hexagonal diamond silicon (space group P63/mmc, no. 194) (at 8 GPa) was studied in DFT-PBEsol, where its mean atomic volume equals 19 A^3/atom. Experiment gives Si (Fd-3m) at ambient pressure a volume of 20.02 Å³/atom (300 K, diffraction).